We ran r2SCAN+rVV10 on ScZrN$_2$ (P4/mmm) and found that its incompressibility is 246 GPa.
We ran DFT-r2SCAN on MgIn$_3$Ru$_4$O$_{16}$ (P2) and found that its average volume per atom is 11 Å^3/atom.
When Mg$_8$Hg$_3$GeS$_{12}$ (P1) is calculated with r2SCANh, the calculated min. direct gap is 2.15 eV, the calculated SOC-corrected band gap is 1.82 eV, the volumetric mass density is 3.67 g/cc and the E$_{hull}$ (compound itself excluded from the hull) is 93 meV per atom.
In the lab, YB4 (P4/mbm) shows a density of 4.36 g/cm³ (tetragonal). When yttrium tetraboride (P4/mbm) is calculated with r2SCAN+rVV10, the volumetric mass density is 4.35 g/cc, the E$_{hull}$ (compound itself excluded from the hull) is -121 meV per atom, the atomisation energy per atom is 6.58 eV/atom and the density of states at the Fermi energy is 0.10 per eV per atom.
We ran DFT-r2SCAN on the Zr$_3$N$_2$(11-23) surface (R-3c) and found that its work function Φ is 3.6 eV.
We ran DFT-r2SCAN on Au1 Ca3 N1 (Pm-3m) and found that its incompressibility is 60 GPa.
When ordered AgIn$_{0.5}$Ga$_{0.5}$S$_2$ (I-4) is calculated with DFT-r2SCAN, the electronic contribution to the dielectric constant from r2SCAN is 6.38.
We ran DFT-HSE06 on a neutral O vacancy (V$_{\mathrm{O}}$) in Ag$_2$ZrTeO$_6$ (R-3) and found that its change in total cell magnetization due to one vacancy is 0.00 Bohr magnetons.
When the HfTaC$_2$(10-14) surface (R-3m) is calculated with DFT-r2SCAN (remark: on (10−14), with the saddle 0.40 eV below the gas), the energy barrier for dissociating gaseous H$_2$O on the surface (r²SCAN) is 0.00 eV.
We ran DFT-r2SCAN on Mn$_9$Co$_8$NiAl$_{18}$ (C2/m) and found that its average volume per atom is 12 Å^3/atom.
As measured, ZrPdSb (Pnma) has a volume of 19.17 Å³/atom (diffraction). We ran DFT (LDA) on ZrPdSb (Pnma) (compare: mixture) and found that its DFT-LDA atomic volume is 18.76 Å^3/atom and its E$_f$ (LDA) is -0.813 eV/atom.
When K$_4$ZrS$_4$ (P4$_2$/nmc) is calculated with r2SCAN+rVV10, the elongation of the equilibrium morphology is 1.87, the equilibrium morphology flatness is 1, the proportion of the equilibrium particle surface occupied by the dominant facet type is 73 %, the weighted surface energy of the Wulff shape is 0.29 J/m², the E$_{form}$ (5 nm NP) is -1.517 eV/atom and the Wadell sphericity of the Wulff polyhedron is 0.83.
We ran r2SCAN+U on triclinic copper tungstate and found that its total magnetic moment per atom is 0.0 μB per atom.
We ran DFT-r2SCAN on Mg$_7$In$_4$ (C2/m) and found that its average volume per atom is 23 Å^3/atom.
We ran the study of a defect in HSE06 (with r2SCAN's lattice and size correction) on an In atom occupying a Sr lattice site (In$_{\mathrm{Sr}}$) in alpha-SrGe(PO$_4$)$_2$ and found that its HSE06 donor ionization energy is 3.51 eV, its defect acceptor charge transition level (CTL) relative to E$_V$ from the HSE06 hybrid functional is 3.44 eV and its HSE06 trap depth of the deepest defect level, relative to the nearest band edge is 3.12 eV.
We ran DFT-r2SCAN on AgCuHgSiSe$_4$ (I-4) and found that its volumetric mass density is 6.18 g/cc, its E$_{hull}$ (compound itself excluded from the hull) is 8 meV per atom and its atomisation energy per atom is 3.08 eV/atom.
When Hf7RuPd16Sn8 (Fm-3m) is calculated with DFT-r2SCAN, the heat of formation is -0.6 eV/atom.
We ran DFT-PBEsol on HfRuGe$_2$ (Pbam) and found that its incompressibility is 180 GPa.
We ran DFT-r2SCAN on Ba$_3$Ti$_2$O$_7$ (Fmm2) and found that its total magnetic moment per atom is 0.0 μB per atom.
We ran GW (G₀W₀@r2SCAN) on Ca$_2$MgO$_3$ (P-3m1) (start: r²SCAN) and found that its calculated band gap is 6.9 eV.
We ran DFT-r2SCAN on YZrFe$_4$ (F-43m) and found that its heat of formation is -0.1 eV/atom.
When a P atom occupying a Te lattice site (P$_{\mathrm{Te}}$) in ordered GeTe$_{0.25}$Se$_{0.75}$ (Pmn2$_1$) is calculated with a hydrogen-like model (on r2SCAN+rVV10's band mass) (remark: a hydrogen-like estimate), the acceptor ionization energy ΔE$_A$ from the valence band edge is 0.00 eV and the energy separation between the deepest defect level and the nearest band edge is 0.00 eV.
We ran RPBE on the Mn$_5$Co$_3$(100) surface (Cmmm) and found that its RPBE ΔE$_{ads}$(*O) is -1.05 eV, its RPBE ΔE$_{ads}$(*C) is 1.11 eV and its difference in energy of adsorption (C minus O) at the GGA-RPBE level is 2.16 eV.
We ran DFT-r2SCAN on the BaCu$_2$Te$_2$(210) surface (Pnma) and found that its ionisation energy is 4.2 eV.